Computed values

GFN1-xTB (tight binding) gives α-Ti a mean atomic volume of 18 A^3/atom. Experiment gives Ti (P63/mmc) a volume of 17.66 Å³/atom (diffraction).
PET-OMat-S+D3(BJ) (machine-learned potential) predicts that In2Al2P3As (Pmm2, #25) has a mean atomic volume of 23 A^3/atom.
GGA-PBEsol predicts that beta1-Cu3Al (Fm-3m, #225) (+1% biaxial strain in the (111) plane) has a mean atomic volume of 12 A^3/atom.
PET-OMAD-S (machine-learned potential) gives SnSiO4 (Cmmm, #65) a mean atomic volume of 10 A^3/atom.
GGA-PBEsol gives Ca2Pd4SiGeSb2 (Amm2, #38) a mean atomic volume of 20 A^3/atom.
BEEF-vdW gives AuCuIn2Se4 (I-4, #82) a mean atomic volume of 28 A^3/atom.
r²SCAN+SOC gives BaZn3In (I4mm, #107) a mean atomic volume of 24 A^3/atom.
LAK gives ZnPd2In (Fm-3m, #225) a mean atomic volume of 17 A^3/atom.
LDA gives MgH2 (Pnma, #62) a mean atomic volume of 8 A^3/atom. Experiment gives MgH2 (P42/mnm) a volume of 10.27 Å³/atom (diffraction).
r²SCAN+rVV10+SOC predicts that Cs2SrF4 (I4/mmm) (+0.5% biaxial strain in the (001) plane) has a mean atomic volume of 24 A^3/atom.
HSE06 predicts that K2Na2SnO4 (C2/m, #12) has a mean atomic volume of 16 A^3/atom.
GGA-PBEsol predicts that Rb2SbF5 (Cmcm, #63) has a mean atomic volume of 19 A^3/atom.
r²SCAN gives B1 BaTe a mean atomic volume of 44 A^3/atom. Experimentally, it has a volume of 42.62 Å³/atom (diffraction).
r²SCAN predicts that NbPtCu4 (F-43m, #216) (+1.6% biaxial strain in the (110) plane) has a mean atomic volume of 13 A^3/atom.
GGA-PBEsol predicts that rhombohedral SnTe has a mean atomic volume of 31 A^3/atom. Experiment gives SnTe (Fm-3m) a volume of 31.55 Å³/atom (diffraction).
PET-OMAD-S (machine-learned potential) predicts that Hf3C2 (R3m) has a mean atomic volume of 15 A^3/atom.
GGA-PBEsol predicts that ZnMgS2 (P4/mmm) has a mean atomic volume of 17 A^3/atom.
HSE06 gives SrMgCu (P4/nmm, #129) a mean atomic volume of 27 A^3/atom.
EAM (force field) gives Ti3Cu2Al3 (P3m1, #156) a mean atomic volume of 17 A^3/atom.
GGA-PBEsol gives Sr2Sn2AsP (Pm, #6) a mean atomic volume of 27 A^3/atom.
HISS+SOC predicts that MgHfZn (P4/nmm, #129) has a mean atomic volume of 19 A^3/atom.
GGA-PBEsol gives SrNi2Si2N (I4/mmm, #139) (+1% uniaxial strain along [100]) a mean atomic volume of 14 A^3/atom.
GGA-PBEsol predicts that GaAl2P2As (P3m1, #156) (at 2 GPa) has a mean atomic volume of 21 A^3/atom.
TM predicts that Ga3AlSb2As2 (Fmm2) has a mean atomic volume of 25 A^3/atom.
r²SCAN predicts that KAg2SbCl6 (R-3, #148) has a mean atomic volume of 30 A^3/atom.
GGA-PBEsol gives NbRuRhCu (Pmmm, #47) a mean atomic volume of 14 A^3/atom.
HSE06 predicts that Ti3GaAl2 (Cmmm, #65) has a mean atomic volume of 16 A^3/atom.
CHGNet 0.3.0 (machine-learned potential) predicts that HfTaPt10 (C2/m, #12) has a mean atomic volume of 16 A^3/atom.
GGA-PBEsol predicts that cubic perovskite YAlO3 has a mean atomic volume of 10 A^3/atom. Experimentally, YAlO3 (P63/mmc) has a volume of 12.34 Å³/atom (diffraction).
PET-OMAD-S (machine-learned potential) predicts that Y2PtCd (Fm-3m, #225) has a mean atomic volume of 22 A^3/atom.
PET-MAD-S 1.6 (machine-learned potential) predicts that Ta8AlGaGe2 (P422, #89) has a mean atomic volume of 17 A^3/atom.
r²SCAN gives chalcopyrite LiInSe2 (I-42d) a mean atomic volume of 26 A^3/atom.